Calculated properties

Within rev-vdW-DF2, rhombohedral WO2 (space group R3m) is found to have a C33 of 54.79 GPa, a C44 of 11.82 GPa and a polycrystalline Poisson's ratio ν (Hill average) of 0.260.
triclinic C6H4ClNO2 (space group P1) (at 6 GPa) was studied in r2SCAN+D3(BJ), where its unit-cell parameter a equals 3.309 Å, its unit-cell edge length b equals 6.384 Å, its lattice parameter c equals 6.619 Å, its crystal density equals 2.152 g/cm^3, its mean nearest-neighbor separation equals 1.206 Å and its min. H–1NN distance equals 1.075 Å. In experiments on C6H4ClNO2 (P1), a = 3.678, b = 6.937, c = 7.037 Å (single crystal, 90 K, single-crystal X-ray diffraction, on the paper's own axes).
tetragonal RhCr5 (space group P4/mmm) was studied in SevenNet-0 (machine-learned potential), where its C44 equals 43.10 GPa, its polycrystalline Poisson's ratio ν (Hill average) equals 0.389, its longitudinal sound velocity vl (polycrystalline) equals 6.022 km s⁻¹, its polycrystalline shear wave velocity equals 2.565 km s⁻¹ and its ΘD (elastic) equals 372.6 K.
tetragonal Al5CoMn4 (space group P4/mmm) (-0.5% biaxial strain in the (001) plane) was studied in DFT-r2SCAN, where its electronic density of states near the Fermi level (within about 0.2 eV) equals 0.456 states/eV per atom, its spin polarization near the Fermi level equals -35.09 %, its largest local magnetic moment (spin contribution) equals 2.831 Bohr magnetons, its ΔE vs. the undeformed cell equals 0.487 meV/atom and its ⟨σ∥⟩ (tension positive) equals -1.032 GPa.
Within DFT-r2SCAN, orthorhombic RhCoTiSi (space group Cmmm) (-1% biaxial strain in the (001) plane) is found to have an electronic density of states near the Fermi level (within about 0.4 eV) of 0.615 states/eV per atom, a ΔE vs. the undeformed cell of 3.899 meV/atom and a ⟨σ∥⟩ (tension positive) of -4.757 GPa.
rhombohedral SrBr2 (space group R-3m) was studied in BEEF-vdW, where its C33 equals 11.69 GPa, its C44 equals 2.83 GPa and its polycrystalline Poisson's ratio ν (Hill average) equals 0.298.
Within PET-OMat-S (machine-learned potential), rhombohedral ZnFeGe2O6 (space group R3) is found to have a G_Hill of 51.29 GPa, a VRH-averaged elastic modulus E of 138.7 GPa, a C11 of 303.8 GPa, a C12 of 134.8 GPa, a C13 of 81.20 GPa and a C33 of 228.7 GPa.
Within HSE06+D3, Cl (space group Cmce) (at 3 GPa) is found to have a distance from Cl to its farthest first-shell neighbor of 1.970 Å and a dilatation ΔV/V of -24.78 %.
rhombohedral H6SeSBr2 (space group R3m) (-1% biaxial strain in the (0001) plane) was studied in HSE06+D3, where its electron effective mass m* equals 0.37 m_0.
orthorhombic MgCd5STe5 (space group Pmm2) was studied in evGW0@r2SCAN, where its photon energy at which the absorption coefficient reaches 10 μm⁻¹ equals 3.154 eV, its R(589 nm) equals 22.34 %, its n(589 nm) equals 2.792, its extinction coefficient k at 589 nm equals 0.045, its n(193 nm) equals 1.857 and its extinction coefficient k at 193 nm equals 1.972.
AuSbTe2 (space group Amm2) was studied in DFT-r2SCAN, where its unit-cell parameter a equals 4.198 Å, its unit-cell edge length b equals 5.920 Å, its lattice parameter c equals 8.711 Å, its crystal density equals 8.806 g/cm^3 and its mean nearest-neighbor separation equals 2.849 Å.
Within DFT (LDA), triclinic FeTeCl7 (space group P1) (at 2 GPa) is found to have a largest local magnetic moment (spin contribution) of 3.578 Bohr magnetons.
Within DFT-r2SCAN, orthorhombic NiCo5Ir (space group Cmmm) is found to have an electronic density of states near the Fermi level (within about 0.4 eV) of 0.914 states/eV per atom, a spin polarization near the Fermi level of -49.03 % and a largest local magnetic moment (spin contribution) of 2.014 Bohr magnetons.
Within PBEsol+SOC, rhombohedral HoAgO2 (space group R-3m) (remark: not the ground state) is found to have a net spin moment of 0.97 μ_B/atom.
monoclinic C12H16CdN2O8 (space group C2/m) (at 6 GPa) was studied in DSH, where its calculated smallest direct gap equals 5.794 eV.
orthorhombic BiAl2IrO8 (space group Cmmm) was studied in PBEsol+SOC, where its net spin moment equals 0.01 μ_B/atom.